Computed values

Ga4NP2As (space group Cm, monoclinic), O substitutional on P (site 2 of 2), 1 in 8 by rev-vdW-DF2 (remark: doubtful: it includes the strain energy of another functional's geometry) → energy of substitution -1.37 eV
Fe8Zn(100) (space group I4/mmm, tetragonal), 8.4 Å film by optPBE-vdW → WF 4.24 eV
KTlO2 (space group R-3m), (11-20) surface, 6.9 Å film by HSE06 → calculated band-gap energy 2.80 eV
Y2Pd2Cu3 (space group C2/m) by r2SCAN → minimum nearest-neighbour distance 2.519 Å
wurtzite InN, Se substitutional on In, 1 in 24 by r2SCAN → lattice parameter a 3.562 Å, unit cell dimension c 5.688 Å, ⟨d_NN⟩ (dopant site, 4-fold coordination) 2.100 Å, relative change in volume per atom 0.235 %
Zr2PtS6 (space group P-3m1, trigonal), neutral Zr-on-Pt antisite defect, 36-atom cell by PBEsol0 → calculated largest E_g near the Fermi energy 1.811 eV, calculated E_LUMO − E_HOMO 1.811 eV
ScOBr, neutral missing Br atom in a sheet, 24-atom cell, from the pure elements by LDA (remark: doubtful: it includes the strain energy of another functional's geometry) → ΔE_f 4.19 eV
B1 YSb(001), 12.2 Å film by HSE12 (remark: doubtful: it includes the strain energy of another functional's geometry) → surface formation energy 0.59 J/m2
Nb2CrRu(110) (space group P4/mmm, tetragonal), 8.7 Å film by PBEsol+DMFT → largest lasting magnetic moment of any d shell in the paramagnetic regime 0.927 Bohr magnetons, max. d-shell μ_inst 2.233 Bohr magnetons, m*/m_band 1.377
Ge5As (space group C2/m, monoclinic) by r2SCAN → V/N 19.4 Å³ per atom
HfGaAl2 (space group I4/mmm, tetragonal), neutral Ga-on-Al antisite defect, 36-atom cell by HSE06 → electronic DOS in a window of about ±0.4 eV centered on the Fermi energy 0.242 states/eV per atom
NbMo4 (space group I4/m) by SCAN+rVV10 → calculated band-gap energy 0.00 eV
PdAg2(001) (space group Pnma, orthorhombic), 4.5 Å film by HSE06 (remark: doubtful: it includes the strain energy of another functional's geometry) → surface formation energy 0.99 J/m2
Ba2Mg2PbGe (space group Imma, orthorhombic) by r2SCAN → average distance from Ge to its 4 nearest neighbors 2.863 Å
IrCu3Al6, film with its surfaces parallel to the (11-20) planes, about 8 Å thick by PBEsol → electronic DOS in a window of about ±0.2 eV centered on the Fermi energy 0.280 states/eV per atom
K3Na2I5(010) (space group Immm, orthorhombic), 13.7 Å film by HISS → calculated band-gap energy 5.19 eV
Y2Ge3 (space group C2/m) by r2SCAN → V/N 21.8 Å³ per atom
NiAs-type PtSn (space group P63/mmc), Fe substituting for Pt, 1 in 16 by OFR2 (remark: doubtful: it includes the strain energy of another functional's geometry) → energy of substitution 1.45 eV
BaCd2 (space group Imma), (110) surface, 11.0 Å film by MS0 → electronic DOS in a window of about ±0.2 eV centered on the Fermi energy 0.785 states/eV per atom
Zn5SSe4 (space group I-4) by r2SCAN → V/N 21.9 Å³ per atom
rock-salt YN, Pb substitutional on Y, 1 in 16 by PET-OMat-S (machine-learned potential) → energy of substitution 5.60 eV
Hf3Zr5N8 (space group P-1, triclinic), C substitutional on N (site 2 of 4), 1 in 16 by PBEsol → energy of substitution 1.60 eV
La2Cu3Si (space group P6_3/mmc, hexagonal), neutral missing Cu atom, 36-atom cell, from the pure elements by PET-OMat-S (machine-learned potential) → ΔE_f 0.72 eV
CdSn2As2 (space group R-3m), (11-20) surface, 6.1 Å film by r2SCAN → VBM depth below vacuum 4.32 eV
Hf2PtSe4Te2 (space group Cm, monoclinic) by r2SCAN+D3(BJ) (remark: doubtful) → electron effective mass 1.56 m0
Sr2PdGa10 (space group I4/mmm), (101) surface, 12.9 Å film by r2SCAN → surface formation energy 0.88 J/m2
PbSb2O6 (space group P-31m) by r2SCAN → V/N 14.7 Å³ per atom; vs lab value: volume 14.54 Å³/atom (diffraction)
GdMnSi (space group P4/nmm, tetragonal), As substitutional on Si, 1 in 8 by r2SCAN → electronic DOS in a window of about ±0.4 eV centered on the Fermi energy 0.700 states/eV per atom, spin polarization near the Fermi level -32.87 %, total magnetic moment per cell 91.36 Bohr magnetons, largest local spin magnetic moment μ_spin 7.372 Bohr magnetons
Ta2VO6 (space group P-31m), (11-20) surface, 5.2 Å film by HSE12s → largest local spin magnetic moment μ_spin 1.897 Bohr magnetons
Pb2SnSe2Te (space group P3m1, trigonal), neutral Sn-on-Pb antisite defect (next to 3 Se and 3 Te), 24-atom cell by HSE06 → mean radial shift ⟨Δr⟩ of the defect's first neighbours (negative if inward) -0.061 Å
Mg3La2Pd2(100) (space group C2/m, monoclinic), 14.4 Å film by MACE-MPA-0 (machine-learned potential) → surface formation energy 0.92 J/m2
Rb2TlFeO4 (space group I-4, tetragonal) by r2SCAN (remark: not the ground state) → Debye temperature Θ_D from the average sound velocity 184.7 K